ZnAgF<sub>3</sub> (Cmcm)
functional: r2SCAN shifted to the HSE06 gap
n<sub>∞</sub>: 1.62
ion-clamped dielectric constant: 2.62
refractive index at 589 nm: 1.64
long-wavelength Δn: 0.008
birefringence value (Δn) at λ = 589 nm: 0.008
Abbe value: 48

olivine-type CaYGaO4 (Pnma)
functional: r2SCAN shifted to the HSE06 gap
n<sub>∞</sub>: 1.80
ion-clamped dielectric constant: 3.23
refractive index at 589 nm: 1.82
long-wavelength Δn: 0.007
birefringence value (Δn) at λ = 589 nm: 0.007
Abbe value: 46

LiCoC<sub>2</sub>O<sub>6</sub> (R-3)
functional: r2SCAN+U shifted to the HSE06 gap
n<sub>∞</sub>: 1.98
ion-clamped dielectric constant: 3.90
refractive index at 589 nm: 2.05
long-wavelength Δn: 0.350
birefringence value (Δn) at λ = 589 nm: 0.393
Abbe value: 18

HgPbK<sub>2</sub>O<sub>4</sub> (P2/m)
functional: r2SCAN shifted to the HSE06 gap
n<sub>∞</sub>: 2.11
ion-clamped dielectric constant: 4.47
refractive index at 589 nm: 2.25
long-wavelength Δn: 0.157
birefringence value (Δn) at λ = 589 nm: 0.198
photon energy at which the direct absorption coefficient reaches 1 μm⁻¹: 2.10 eV

Ra2Ca2Sb2O (I4/mmm)
functional: r2SCAN+rVV10 shifted to the HSE06 gap
n<sub>∞</sub>: 2.82
ion-clamped dielectric constant: 7.92
refractive index at 589 nm: 3.14
long-wavelength Δn: 0.178
birefringence value (Δn) at λ = 589 nm: 0.105
photon energy at which the direct absorption coefficient reaches 1 μm⁻¹: 1.03 eV

La3NpO8 (Cmcm)
functional: r2SCAN shifted to the HSE06 gap
n<sub>∞</sub>: 2.15
ion-clamped dielectric constant: 4.63
refractive index at 589 nm: 2.22
long-wavelength Δn: 0.008
birefringence value (Δn) at λ = 589 nm: 0.012
Abbe value: 19

TiUCl<sub>6</sub> (C2/m)
functional: r2SCAN+U+rVV10 shifted to the HSE06 gap
n<sub>∞</sub>: 2.60
ion-clamped dielectric constant: 6.74
refractive index at 589 nm: 1.69
long-wavelength Δn: 1.705
birefringence value (Δn) at λ = 589 nm: 1.295
photon energy at which the direct absorption coefficient reaches 1 μm⁻¹: 0.96 eV

Tl2ZnSnS4 (I-42m)
functional: r2SCAN+rVV10 shifted to the HSE06 gap
n<sub>∞</sub>: 2.73
ion-clamped dielectric constant: 7.46
refractive index at 589 nm: 3.02
long-wavelength Δn: 0.202
birefringence value (Δn) at λ = 589 nm: 0.210
photon energy at which the direct absorption coefficient reaches 1 μm⁻¹: 2.65 eV

CsKS3 (Cmc21)
functional: r2SCAN+rVV10 shifted to the HSE06 gap
n<sub>∞</sub>: 1.98
ion-clamped dielectric constant: 3.92
refractive index at 589 nm: 2.07
long-wavelength Δn: 0.311
birefringence value (Δn) at λ = 589 nm: 0.372
photon energy at which the direct absorption coefficient reaches 1 μm⁻¹: 2.69 eV

UCa<sub>2</sub>F<sub>8</sub> (I4/mmm)
functional: r2SCAN+U shifted to the HSE06 gap
n<sub>∞</sub>: 1.50
ion-clamped dielectric constant: 2.25
refractive index at 589 nm: 1.51
long-wavelength Δn: 0.019
birefringence value (Δn) at λ = 589 nm: 0.021
Abbe value: 77

K3Li2Ba3Al4O2(BO3)6F (P-62c)
functional: r2SCAN shifted to the HSE06 gap
n<sub>∞</sub>: 1.57
ion-clamped dielectric constant: 2.48
refractive index at 589 nm: 1.59
long-wavelength Δn: 0.035
birefringence value (Δn) at λ = 589 nm: 0.036
Abbe value: 67

Ag<sub>2</sub>NaK<sub>3</sub>As<sub>2</sub> (Pm)
functional: r2SCAN+rVV10 shifted to the HSE06 gap
n<sub>∞</sub>: 2.69
ion-clamped dielectric constant: 7.24
refractive index at 589 nm: 3.67
long-wavelength Δn: 0.502
birefringence value (Δn) at λ = 589 nm: 1.463
photon energy at which the direct absorption coefficient reaches 1 μm⁻¹: 1.98 eV

MgTeO3 (Pnma)
functional: r2SCAN shifted to the HSE06 gap
n<sub>∞</sub>: 1.94
ion-clamped dielectric constant: 3.74
refractive index at 589 nm: 1.98
long-wavelength Δn: 0.078
birefringence value (Δn) at λ = 589 nm: 0.084
Abbe value: 29

monoclinic thallium indium disulfide
functional: r2SCAN+rVV10 shifted to the HSE06 gap
n<sub>∞</sub>: 2.58
ion-clamped dielectric constant: 6.65
refractive index at 589 nm: 2.84
long-wavelength Δn: 0.134
birefringence value (Δn) at λ = 589 nm: 0.252
photon energy at which the direct absorption coefficient reaches 1 μm⁻¹: 2.29 eV
observed: refractive index = 2.56 (in the basal plane, 300 K, Wemple-DiDomenico fit to the index from reflection and transmission), electronic permittivity = 6.55 (in the basal plane, 300 K, Wemple-DiDomenico fit to the visible and near-infrared index)

SnCuBiSe<sub>3</sub> (P2<sub>1</sub>/m)
functional: r2SCAN+rVV10 shifted to the HSE06 gap
n<sub>∞</sub>: 4.31
ion-clamped dielectric constant: 18.6
refractive index at 589 nm: 5.30
long-wavelength Δn: 0.849
birefringence value (Δn) at λ = 589 nm: 1.061
photon energy at which the direct absorption coefficient reaches 1 μm⁻¹: 1.33 eV

Np<sub>2</sub>RbBr<sub>7</sub> (Cmmm)
functional: r2SCAN+rVV10 shifted to the HSE06 gap
n<sub>∞</sub>: 1.83
ion-clamped dielectric constant: 3.37
refractive index at 589 nm: 1.88
long-wavelength Δn: 0.004
birefringence value (Δn) at λ = 589 nm: 0.010
Abbe value: 26